Computed values

At the r2SCAN meta-GGA level, monoclinic Sr2YbNbO6 in P2_1/c shows a formation energy of -3.29 eV/atom.
According to DFT-LDA, monoclinic Cs2CO3 in P2_1/c has a formation energy of -2.02 eV/atom. Experiment gives it a formation enthalpy of -1136.4 kJ/mol (298 K).
According to r2SCAN+D4, SrBi2Nb2O9 in Cmc21 has a formation energy of -2.54 eV/atom.
According to r2SCAN meta-GGA, rock-salt LaTe has a formation energy of -1.84 eV/atom. As measured, it has a formation enthalpy of -279.2 kJ/mol (298 K, Knudsen effusion mass spectrometry).
According to r2SCAN+rVV10, corrected for spin-orbit coupling, Zn2MoO4(TeO3) in P21 has a formation energy of -1.72 eV/atom.
According to HSE06+D3, Sr2Co2O5 in Ima2 has a formation energy of -2.13 eV/atom.
At the rev-vdW-DF2 level, cubic SrB6 in Pm-3m shows a formation energy of -0.47 eV/atom. In the lab, it shows a formation enthalpy of -50.4 kcal/mol (298 K).
According to revPBE+D3, marcasite-type OsSb2 has a formation energy of -0.07 eV/atom. Measurements on it find a formation enthalpy of -22.2 kJ/mol (powder, high-temperature direct synthesis calorimetry).
At the revPBE level, AlB2-type YB2 in P6/mmm shows a formation energy of -0.57 eV/atom.
At the r2SCANh level, tetragonal EuVO4 in I4_1/amd shows a formation energy of -3.01 eV/atom.
According to RPBE, alpha-Na2B4O7 has a formation energy of -2.25 eV/atom. When it is measured, the formation enthalpy is -3291 kJ/mol (triclinic, 298 K).
According to BLYP, tetragonal CdP2 has a formation energy of -0.19 eV/atom.
At the r2SCAN meta-GGA level, wurtzite InN in P6_3mc shows a formation energy of -0.08 eV/atom. As measured, InN (P63mc) has a formation enthalpy of -4.6 kcal/mol (wurtzite, 298 K).
At the revPBE level, D019 LaAl3 shows a formation energy of -0.45 eV/atom. As measured, it has a formation enthalpy of -176 kJ/mol (powder, direct calorimetry).
According to rVV10, rock-salt EuSe has a formation energy of -2.05 eV/atom. When it is measured, the formation enthalpy is -392.4 kJ/mol, or -2.033 eV/atom (rock-salt, 298 K).
At the revPBE level, MnBr2 in P-3m1 (remark: it relaxed far from the starting structure) shows a formation energy of -0.85 eV/atom. Experiment gives it a formation enthalpy of -379 kJ/mol, or -1.31 eV/atom (trigonal, 298 K).
According to GGA-PBE, Ba2V2Te2O11 in P21/m has a formation energy of -2.19 eV/atom.
At the GGA-PBE level, orthorhombic Mg2Cu in Fddd shows a formation energy of -0.12 eV/atom. As measured, it has a formation enthalpy of -29.41 kJ/mol (calorimetry).
At the r2SCAN+rVV10 level, tetragonal Sr2CdGe2OS6 in P-42_1m shows a formation energy of -1.42 eV/atom.
At the DFT-LDA level, tetragonal LuAu2 in I4/mmm shows a formation energy of -0.90 eV/atom.
According to optB86b-vdW, body-centered cubic Ag3PO4 has a formation energy of -1.12 eV/atom. Measurements on it find a formation enthalpy of -1005 kJ/mol (298 K).
At the LAK level, hexagonal CsTi3Bi5 in P6/mmm shows a formation energy of -0.28 eV/atom.
At the SCAN level, L10 TiRh shows a formation energy of -0.89 eV/atom. As measured, TiRh (phase not stated) has a formation enthalpy of -143 kJ/mol (calorimetry at 1400 K, high-temperature mixing calorimetry).
At the GGA-PBE level, EuRu4Sb12 in Im-3 shows a formation energy of -0.30 eV/atom.
At the MS2 level, α-BeSO4 shows a formation energy of -1.87 eV/atom. Experiment gives BeSO4 (I-4) a formation enthalpy of -284 kcal/mol (298 K).
According to B3LYP, Ruddlesden-Popper Sr2TiO4 in I4/mmm has a formation energy of -3.33 eV/atom. When it is measured, the formation enthalpy is -2288 kJ/mol, or -3.387 eV/atom (298 K, Kubaschewski's thermochemical tables).
According to HSE06 hybrid DFT, tetragonal ThOS in P4/nmm has a formation energy of -3.24 eV/atom.
At the LAK level, cementite-type Pd3Si shows a formation energy of -0.53 eV/atom. When Pd3Si (Pnma) is measured, the formation enthalpy is -252.3 kJ/mol.
According to DFT-LDA, D022 VNi3 has a formation energy of -0.29 eV/atom.
According to r2SCAN+D4, shandite Co3Sn2S2 has a formation energy of -0.32 eV/atom.
At the r2SCAN0 level, ThSi2-type BaGe2 in I4_1/amd shows a formation energy of -0.55 eV/atom.
According to HSE06+D3, berthierite (FeSb2S4) in Pnma (remark: D3 may have made this false) has a formation energy of -0.49 eV/atom. In experiments on FeSb2S4 (Pnma), the formation enthalpy is -256.2 kJ/mol (298.15 K, critical compilation of equilibrium and calorimetric data).